We ran r²SCAN+U+rVV10 on K3NaFeCl6 (space group P2_1/m, No. 11) (remark: the magnetic order is undecided) and found that its largest atom-resolved magnetic moment is 3.55 μ_B and its magnetic polarization J is 0.11 T.
When LiMnRhO4 (space group Imma, No. 74) is calculated with r²SCAN+U+rVV10 (remark: the magnetic order is undecided), the largest atom-resolved magnetic moment is 2.70 μ_B, the magnetic polarization J is 0.49 T and the energy advantage of parallel spin alignment over the best alternative arrangement is 0.0 meV per magnetic atom.
When CaBiF6 (space group R-3) is calculated with r2SCAN, the largest atom-resolved magnetic moment is 0.15 μ_B.
When rock-salt GdN is calculated with r2SCAN, the largest atom-resolved magnetic moment is 6.93 μ_B, the magnetic polarization J is 2.65 T, the spin polarization ratio at the Fermi energy (absolute value) is 100 % and the energy advantage of parallel spin alignment over the best alternative arrangement is 7 meV per magnetic atom. Measurements on GdN (Fm-3m) find a saturation moment per atom of 3.3 μB (0 K). Measurements on GdN (Fm-3m) find an ordered moment of 7 μB (film, 79.4 nm, for Gd, SQUID saturation magnetisation).